First-principles data

Q: What does HSE06 give for RbSeO2F (space group P2_12_12_1, #19)?
A: The calculated minimum direct band gap is 5.17 eV.

Q: What does r2SCAN+D4 give for Li3Rh (space group P6/mmm, #191)?
A: The transport spin polarisation Pt (negative for minority spin) is 36 %, the r.m.s. velocity on the Fermi surface is 7.03 10⁵ m/s, the minimum plasma frequency over all directions is 3.91 eV, the maximum plasma energy ħω_p is 6.97 eV, the ρ0λ is 14.3 10⁻¹⁶ Ω m² and the best-axis resistivity scaling figure of merit ρ0 × λ is 8.6 10⁻¹⁶ Ω m².

Task: estimate the full matrix elements in PBEsol, on HSE06's bands result for Pb2TeI2 (space group P-3m1) (carriers: electrons).
Answer: μn computed using full matrix elements 120 cm2/V·s

Task: estimate the PBEsol, at 300 K with vibrations result for CrB-type tantalum monoboride.
Answer: vibrationally corrected PBEsol equilibrium volume at 300 K 11.18 Å^3/atom
As measured, TaB (Cmcm) has a volume of 11.21 Å³/atom (diffraction).

Q: What does r2SCAN+D4 give for Hf2NbHS6 (space group P63/mmc)?
A: The E_f is -1.44 eV per atom.

Q: What does HSE06 give for KF3 (space group R-3m, #166)?
A: The total (electronic + ionic) dielectric constant is 15.4.

Task: estimate the optB86b-vdW result for Bi2Mg4Te3I2 (space group P-3m1, #164).
Answer: magnetic moment 0.00 μ_B/atom

Q: What does r²SCAN give for RbBiTe2 (space group R-3m)?
A: The magnetic moment is 0.00 μ_B/atom.

Q: What does r²SCAN give for LiMgCuBe3 (space group P6_3mc, #186)?
A: The density ρ is 2.91 g/cm³, the energy relative to competing phases is 90 meV/atom, the E_coh per atom is 3.10 eV per atom and the total DOS at the Fermi energy is 0.25 per eV per atom.

Q: What does r²SCAN give for Cs3P7 (space group P4_1, #76)?
A: The calculated Kane energy EP of the lowest direct interband transition is 0.14 eV.

Task: estimate the r2SCAN+rVV10 result for stannite copper cadmium germanium selenide.
Answer: atomic volume 22.8 Å^3/atom

Q: What does HSE06 give for La4(BH4)2(BO3)3(OH) (space group C2, #5)?
A: The calculated energy band gap is 5.63 eV.

Q: What does r2SCAN+rVV10, for the best-conducting or the mean polarisation give for CaAu3P2 (space group P6_3/mmc, #194)?
A: The photon energy at which the interband ε2 reaches 1 for the best-conducting or the mean polarization is 0.39 eV and the energy of the first plasmon for the polarisation of highest conductivity or averaged over polarisations is 1.84 eV.

Q: What does r2SCAN, from the optical spectrum give for Cu3Se2 (space group P-421m)?
A: The plasma frequency of the conduction electrons is 2.46 eV.

Task: estimate the Boltzmann equation in PET-MAD, on a structure that the potential relaxed and DFT didn't result for Ba2LaSbO6 (space group R-3, #148) (temperature: 300).
Answer: direction-averaged lattice thermal conductivity at 300 K from the phonon BTE with a machine-learning interatomic potential 1.34 W/(m·K), largest eigenvalue of the κl tensor at 300 K (MLIP + BTE) 1.40 W/(m·K), LTC in the most thermally resistive direction at 300 K from the phonon Boltzmann equation with MLIP force constants 1.31 W/(m·K), lattice thermal conductivity anisotropy ratio κ_max/κ_min at 300 K (BTE, machine-learned potential) 1.07, mean lattice contribution to the thermal conductivity at 300 K with all elements monoisotopic (Boltzmann equation, machine-learnt potential) 1.34 W/(m·K) and average phonon linewidth-to-frequency ratio at 300 K from the Boltzmann transport equation with a machine-learned interatomic potential 5.0 %

Q: What does r2SCAN, of the electrons alone give for KSbSe2 (space group R-3m, #166)?
A: The refractive index is 3.048 and the optical birefringence is 1.117.

Q: What does r2SCAN+rVV10 give for NaGaBr4 (sodium tetrabromogallate) (space group I4_1/a, #88) (remark: without LO-TO splitting)?
A: The maximum zone-center phonon frequency (no LO-TO splitting) is 268 cm-1.

Task: estimate the r2SCAN+rVV10 result for RbBeP (space group P63/mmc).
Answer: maximum n⁷p²/(ρv) for Brillouin scattering 193 10⁻⁹ m² s/kg, pressure derivative of the average refractive index (dn/dP) 8.23 10⁻³ per GPa, max. stress optical coefficient (SOC) 6.29 per TPa and maximum M2 (longitudinal acoustic mode) 2.69 10⁻¹⁵ s³/kg

Task: estimate the r²SCAN result for PaSc2Zr4Ir3 (space group P4/mbm, #127).
Answer: magnetic moment 0.00 μ_B/atom

Q: What does r²SCAN give for RbBiZnTe3 (space group Cmcm, #63)?
A: The mean screening shift of the Te 3d5/2 core level is 0.78 eV.

Q: What does r2SCAN+rVV10 give for Cs2I5Br (space group P2_1/m, #11)?
A: The density ρ is 4.58 g/cm³, the energy relative to competing phases is 0 meV/atom and the E_coh per atom is 2.30 eV per atom.

Task: estimate the GGA-PBEsol result for ScWC2 (space group P6_3/m, #176).
Answer: magnetic moment 0.00 μ_B/atom

Q: What does HSE06 give for double perovskite Cs2NaSbCl6 (space group Fm-3m, #225)?
A: The E_f is -1.65 eV per atom.

Task: estimate the r2SCAN+rVV10 result for NbON (niobium oxynitride) (space group I4_1md, #109).
Answer: E_f -1.95 eV per atom

Task: estimate the r²SCAN result for NiGe (nickel germanide) (space group P4/nmm, #129).
Answer: calculated energy band gap 0.00 eV

Q: What does GGA-PBEsol give for Ta2N (ditantalum nitride) (space group P-31m, #162)?
A: The atomic volume is 13.1 Å^3/atom.

Q: What does r²SCAN give for polar orthorhombic zirconia?
A: The optical permittivity ε_opt is 5.04, the lowest zone-centre optical mode frequency is 121 cm-1 and the highest zone-centre phonon wavenumber with the longitudinal-optical (LO) correction is 792 cm-1.
Measurements on ZrO2 (phase not stated) find an electronic permittivity of 4.8 (refractive index squared).

Task: estimate the HSE06 result for Sr2CuAsS (space group P6_3/mmc, #194).
Answer: atomic volume 24.5 Å^3/atom

Q: What does HSE06 give for PbS (lead sulfide) (space group Cmcm, #63)?
A: The calculated energy band gap is 1.63 eV.
Experimentally, PbS (phase not stated) has a band gap of 0.41 eV (bulk crystal).

Q: What does r2SCAN+rVV10 give for PbICl3 (space group C2/m, #12)?
A: The lowest zone-centre optical mode frequency is 28 cm-1 and the highest zone-centre phonon wavenumber with the longitudinal-optical (LO) correction is 280 cm-1.

Q: What does GGA-PBE give for LiBeB3N4 (space group R3m)?
A: The density ρ is 1.87 g/cm³, the energy relative to competing phases is 36 meV/atom and the E_coh per atom is 6.11 eV per atom.

Task: estimate the HSE06 result for beta-lithium phosphate (space group Pmn2_1, #31).
Answer: calculated minimum direct band gap 8.13 eV
Measurements on Li3PO4 (Pnma) find an optical gap of 8.37 eV (single crystal, 78 K, optical absorption edge at K = 100 cm-1).